monoclinic Mg2ZnS3 (Cc) by DFT (r2SCAN) -> atomic volume 21.6 Å^3/atom
breithauptite (NiSb) by revTPSS -> atomic volume 17.1 Å^3/atom [lab value: volume = 17.22 Å³/atom (diffraction)]
orthorhombic K2SnO3 (Pnma) by r2SCAN+rVV10 -> atomic volume 17.1 Å^3/atom [lab value: volume = 17.66 Å³/atom (diffraction)]
tetragonal ZnBe3O4 (I-42m) by r2SCAN+rVV10 -> atomic volume 7.9 Å^3/atom
trigonal Ni3Al2Ge (P-3m1) by DFT (r2SCAN) -> atomic volume 11.8 Å^3/atom
Pb3O4 (P21/c) by DFT (r2SCAN) -> atomic volume 19.2 Å^3/atom [lab value: Pb3O4 (Pbam): volume = 18.19 Å³/atom (200 K, diffraction)]
ilmenite-type MgGeO3 (R-3) by DFT (r2SCAN) -> atomic volume 9.7 Å^3/atom [lab value: volume = 9.67 Å³/atom (diffraction)]
monoclinic Co3Zn2Ga3 (C2/m) by r2SCAN+rVV10 -> atomic volume 12.2 Å^3/atom
Rh2Ge3Te3 (Cc) by r2SCAN+rVV10 -> atomic volume 22.1 Å^3/atom
Ti3CuAu2 (Pmma) by DFT (PBEsol) -> atomic volume 15.4 Å^3/atom
orthorhombic GaAl2Si2As3 (Pmn2_1) by DFT (r2SCAN) -> atomic volume 22.2 Å^3/atom
triclinic Ni16Pt16Ge6Si24BAs (P1) by DFT (r2SCAN) -> atomic volume 13.8 Å^3/atom
monoclinic SiTeO4 (P2_1/m) by DFT (r2SCAN) -> atomic volume 13.9 Å^3/atom
triclinic NaWS4 (P1) by r2SCAN+rVV10 -> atomic volume 21.2 Å^3/atom
monoclinic NaP3H2 (Cc) by DFT (r2SCAN) -> atomic volume 20.0 Å^3/atom
tetragonal Zr2O3Se (P4/nmm) by r2SCAN+rVV10 -> atomic volume 14.0 Å^3/atom